Simulation summary

| Compound | Space group | System | expt. | Theory | Remark | Mean atomic volume [Å3/atom] |
|---|---|---|---|---|---|---|
| Al4SnSiSe2 | I-4 | - | - | DFT-PBEsol | - | 24.9 |
| HfTi2S3 | P-62c | - | - | PET-OMAD-S (machine-learned potential) | - | 15.2 |
| Ba2Cu | Amm2 | - | - | DFT-PBEsol | - | 40.3 |
| Ti2AuB2 | Cmmm | - | - | DFT-PBEsol | - | 11.5 |
| Y6LuScO2 | Fm-3m | - | - | MACE-MPA-0 (machine-learned potential) | - | 23.9 |
| rock-salt cadmium oxide | - | - | volume = 12.94 Å³/atom (diffraction) | SCAN | - | 13.0 |
| AlVGe | P4/nmm | - | - | optPBE-vdW | - | 15.8 |
| In7P5As2 | R3m | - | - | PET-OMat-S (machine-learned potential) | - | 27.3 |
| SnPbGe3Si3 | Pm | +1.6% biaxial strain in the (001) plane | - | DFT-PBEsol | - | 25.5 |
| RbKCdS2 | I-4m2 | - | - | DFT-PBEsol | - | 29.6 |
| NiWO4 | P2/c | - | volume = 10.65 Å³/atom (diffraction) | SevenNet-l3i5 (machine-learned potential) | not the ground state | 11.2 |
| SrPdZn3 | I4mm | - | - | DFT (r2SCAN) | - | 20.0 |
| Ti2HfCN2 | I4/mmm | - | - | DFT (LDA) | - | 10.1 |
| Tl3ClBr2 | Immm | - | - | DFT (LDA) | - | 31.8 |
| In7P2AsSb4 | R3m | - | - | PET-OMAD-S (machine-learned potential) | - | 30.9 |
| SrCaPd2O6 | Amm2 | - | - | mBEEF | - | 11.9 |
| NbPd6Ga | P4/mmm | - | - | DFT (r2SCAN) | - | 15.0 |
| Mg2YPd2 | I4/mmm | - | - | SevenNet-0 (machine-learned potential) | - | 20.7 |
| CaY2SnO | P4/mmm | - | - | DFT (LDA) | - | 20.3 |
| Ba2LaZrO6 | C2/m | at 12 GPa | - | hybrid DFT (HSE06) | - | 15.2 |
| Na2LiSb | P63/mmc | - | - | DFT (r2SCAN) | - | 25.7 |
| Ti2AlC | R-3m | - | - | r2SCAN+rVV10 | - | 13.8 |
| Y3PdAg2 | P4/mmm | at 1 GPa | - | DFT (LDA) | - | 21.2 |
| Ti3Pt2PdIn2Al | Amm2 | - | - | hybrid DFT (HSE06) | - | 16.7 |